Within HLE17, a S substitutional on Cl (site 2 of 3) in YBiCl6 (space group C2) (1 out of 24) is found to have a computed widest gap near the Fermi level of 2.441 eV and a computed gap between filled and empty levels of 1.768 eV.
Ca2ZrSnN4 (space group P2/m) was studied in HISS, where its computed widest gap near the Fermi level equals 2.762 eV and its computed gap between filled and empty levels equals 2.762 eV.
Within DD-RSH-CAM, In2Al2PAs3 (space group Amm2) is found to have a computed widest gap near the Fermi level of 1.676 eV and a computed gap between filled and empty levels of 1.676 eV.
Within PBEsol, a neutral Hg vacancy in NaBaHgSb (space group F-43m) (32-atom cell) is found to have a computed widest gap near the Fermi level of 0.843 eV and a computed gap between filled and empty levels of 0.843 eV.
Within GW (G0W0 from r2SCAN), 3R β-CuCNS (space group R3m) is found to have a computed widest gap near the Fermi level of 3.281 eV and a computed gap between filled and empty levels of 3.281 eV. Experimentally, it has a band gap of 3.6 eV (beta, hexagonal (rhombohedral), powder, UV-visible absorption).
Within HSE06, a Ba substitutional on Cs in CsYbCl3 (space group R-3m) (1 out of 7) is found to have a computed widest gap near the Fermi level of 2.707 eV and a computed gap between filled and empty levels of 0.000 eV.
A neutral Mg vacancy in Mg2FeH6 (space group Fm-3m) (36-atom cell) was studied in PBEsol0 (remark: doubtful), where its computed widest gap near the Fermi level equals 0.871 eV.
Neutral interstitial Cl in AgTl2CrCl6 (space group C2/m) (30-atom host supercell) was studied in DD-r2SCANH, where its computed widest gap near the Fermi level equals 2.767 eV, its computed gap between filled and empty levels equals 0.630 eV, its net spin moment of the cell equals 8 μB and its largest spin moment on one atom equals 2.837 μB.
Within HSE06, Rb3LaCl6 (space group R-3) is found to have a computed widest gap near the Fermi level of 6.489 eV and a computed gap between filled and empty levels of 6.489 eV.
Within HSE06, an Au substitutional on Cu (site 1 of 2) in Cu3Nb2O8 (space group P-1) (1 out of 6) (remark: not the ground state; doubtful) is found to have a computed widest gap near the Fermi level of 1.557 eV. As measured, Cu3Nb2O8 (P-1) has a band gap of 2.5 eV (film, 145 nm, 295 K, UV-vis absorption edge).
Pb2CdSeTe2 (space group C2/m) was studied in HSE06, where its computed widest gap near the Fermi level equals 0.638 eV and its computed gap between filled and empty levels equals 0.638 eV.
A W substitutional on Ni in Ni2SiO4 spinel (W doping level: 25%) was studied in HSE06, where its computed widest gap near the Fermi level equals 1.286 eV, its computed gap between filled and empty levels equals 0.000 eV, its net spin moment of the cell equals 8 μB and its largest spin moment on one atom equals 2.226 μB.
Within HSE06, a Bi substitutional on As (site 4 of 5) in Ga7AlP3As5 (space group Cm) (1 out of 10) is found to have a computed widest gap near the Fermi level of 1.372 eV and a computed gap between filled and empty levels of 1.372 eV.
Pb substituting for Bi (site 3 of 3) in BiTeO4 (space group P1) (1 in 8) was studied in r2SCAN (remark: doubtful), where its computed widest gap near the Fermi level equals 1.795 eV.
A neutral Co antisite on the Te site in CoTeBr (space group C2/m) (36-atom host supercell) was studied in r2SCAN (remark: doubtful), where its computed widest gap near the Fermi level equals 0.479 eV and its computed gap between filled and empty levels equals 0.479 eV.
Within HSE06, Ti substituting for Y (5-fold site) in La2Y2Sc2O9 (space group Cm) (1 in 4) is found to have a computed widest gap near the Fermi level of 3.593 eV, a computed gap between filled and empty levels of 1.197 eV, a net spin moment of the cell of 1 μB and a largest spin moment on one atom of 0.070 μB.